Simulation summary

According to vdW-DF2, half-Heusler SnNiTi (F$\bar{4}$3m) has a longitudinal speed of sound of 5.12 km/s, a transverse speed of sound of 2.84 km/s and a Debye temperature of 355 K. Experiment gives SnNiTi (F-43m) a Debye temperature of 417 K (calorimetric, low-temperature specific heat). At the r2SCAN+rVV10 level, Ir$_2$S$_3$ (Pbcn) shows a volume of 16 Å³ per atom. At the PBE+D3 level, In$_2$Ag$_2$GeSe$_6$ (Cc) shows a volume of 26 Å³ per atom. In the lab, In2Ag2GeSe6 (Cc) shows a volume of 25.76 Å³/atom (diffraction). According to vdW-DF2, alpha-Fe$_2$O$_3$ (R$\bar{3}$c) (remark: in its own antiferromagnetic order) has a magnetic moment of 0.0 μB per atom. Experimentally, it has a saturation moment per atom of 0.002 μB (α (hematite), in a saturating field, along perpendicular to [111], weak ferromagnetic moment of canted antiferromagnet). At the LAK level, monoclinic CrCl$_3$ shows a volume of 23 Å³ per atom. Experimentally, CrCl3 (P3212) has a volume of 22.60 Å³/atom (diffraction). According to PBE+U, CrAg$_2$O$_4$ (Pnma) has a volume of 15 Å³ per atom. Measurements on it find a volume of 13.99 Å³/atom (diffraction). At the r2SCAN level, AlB2-type ScB$_2$ shows a cohesive energy of 6.36 eV per atom. At the revPBE+D3 level, Fe$_2$As (P4/nmm) (remark: in its own antiferromagnetic order) shows a magnetic moment of 0.0 μB per atom.